DFT results

In<sub>3</sub>N<sub>8</sub>Sc<sub>4</sub>Y in Pm, monoclinic, +2% biaxial strain in the (001) plane / PBEsol / hole effective mass (harmonic mean over directions): 0.514 m_e / total energy per atom referenced to zero strain: 11.85 meV/atom / average in-plane stress (σ<sub>xx</sub> + σ<sub>yy</sub>)/2 (tensile > 0): 7.791 GPa
AsNi<sub>2</sub>Sb in Cm, monoclinic / PBEsol / ρ<sub>calc</sub>: 8.494 g/cm^3 / mean nearest-neighbour distance: 2.403 Å / a: 6.468 Å / unit-cell parameter b: 11.26 Å / unit cell dimension c: 5.060 Å / β angle of the conventional unit cell: 90.69 deg
MgO<sub>8</sub>P<sub>2</sub>Si in Amm2, orthorhombic / TPSS (remark: doubtful: it includes the strain energy of another functional's geometry) / E<sub>f</sub>: -2.3 eV atom⁻¹
pyrite-type O<sub>2</sub>Ti in Pa-3, cubic / HSE06 / calculated bandgap: 2.8 eV [experimental value: O2Ti (phase not stated): band gap = 3.0 eV (bulk)]
GeSi<sub>3</sub>Ti<sub>2</sub>V<sub>2</sub> in Pm, monoclinic, -2.4% uniaxial strain along [100] / MACE-MPA-0 (machine-learned potential) / cell volume per atom: 14 Å3/atom
As<sub>6</sub>GaIn<sub>5</sub> in Pm, monoclinic, +1.5% biaxial strain in the (010) plane / PBE / cell volume per atom: 29 Å3/atom
C<sub>3</sub>N<sub>8</sub>Sn<sub>3</sub> in P-6, hexagonal, at 10 GPa / HSE06@PBE / calculated smallest direct gap: 1.595 eV
GeMg<sub>2</sub>O<sub>6</sub>Sn in R3, rhombohedral, +2% biaxial strain in the (11-20) plane / PBE+D3(BJ) (remark: doubtful) / hole effective mass (harmonic mean over directions): 1.989 m_e
LuNbSe<sub>6</sub> in Pm, monoclinic, at 3 GPa / PBE+D3(BJ) / calculated bandgap: 0.0 eV
CaO<sub>3</sub>Ti in Pm-3m, cubic, on the lattice of SrTiO3 / PBEsol (remark: without LO-TO splitting) / top zone-centre optical mode: 538 cm^-1
La2PdNiGa4 in Amm2, +0.5% uniaxial strain along [010] / revPBE / density of states within about 0.2 eV of the Fermi energy: 0.688 states/eV per atom / total energy per atom referenced to zero strain: 0.261 meV/atom / σ (uniaxial, tension positive): 0.582 GPa
O<sub>4</sub>TaV in I4<sub>1</sub>md, tetragonal, +2% biaxial strain in the (001) plane, other dimensions held / PBEsol / density of states within about 0.4 eV of the Fermi energy: 0.367 states/eV per atom / spin polarization around the Fermi energy: 95.22 % / maximum local spin moment: 1.754 μ_B / average in-plane stress (σ<sub>xx</sub> + σ<sub>yy</sub>)/2 (tensile > 0): 9.714 GPa
Hf2ZrSiO8 in Amm2, on the lattice of Hf2ZrTiO8 / PBEsol / mean nearest-neighbour distance: 1.939 Å / average of the 4 shortest interatomic distances from the Si site: 1.849 Å
MgN<sub>2</sub>Sn in P3m1, trigonal / mBJ / calculated bandgap: 0.7 eV [experimental value: MgN2Sn (alloy, Fm-3m): band gap = 2.3 eV]
tetragonal O<sub>3</sub>SrZr in I4/mcm, tetragonal / PBE / electron effective mass: 0.70 m_e
GeZr3O8 in Pmm2, on the lattice of HfZr3O8 / LDA / mean nearest-neighbour distance: 1.964 Å / average of the 8 shortest interatomic distances from the Ge site: 2.180 Å
C<sub>2</sub>Ge<sub>2</sub>PbSi<sub>3</sub> in P3m1, trigonal / rev-vdW-DF2 / E<sub>f</sub>: 0.2 eV atom⁻¹
GaInPSb in R3m, rhombohedral, at 3 GPa / PBE (remark: doubtful: the gap is so narrow that the bands may be inverted) / hole effective mass (harmonic mean over directions): 0.083 m_e
In<sub>3</sub>P<sub>2</sub>Sb in Imm2, orthorhombic / r²SCAN / ρ<sub>calc</sub>: 5.117 g/cm^3 / mean nearest-neighbour distance: 2.599 Å / a: 4.321 Å / unit-cell parameter b: 12.97 Å / unit cell dimension c: 6.115 Å / average of the 4 shortest interatomic distances from the P site: 2.578 Å
Cl<sub>6</sub>K<sub>2</sub>Ti in P2<sub>1</sub>/c, monoclinic / r²SCAN (remark: doubtful) / hole effective mass (harmonic mean over directions): 2.038 m_e
NiCoO2 in R-3m, +0.75% biaxial strain in the (0001) plane / rigid-ion Morse (force field) / cell volume per atom: 13 Å3/atom
SbScSe<sub>2</sub>Te, sheet / PBE (remark: doubtful) / ionization energy: 6.1 eV
AsGa<sub>2</sub>P in P3m1, trigonal / PBEsol / electron effective mass: 0.15 m_e
AlB3N2As2 in Pmm2 / LDA (remark: doubtful) / hole effective mass (harmonic mean over directions): 0.271 m_e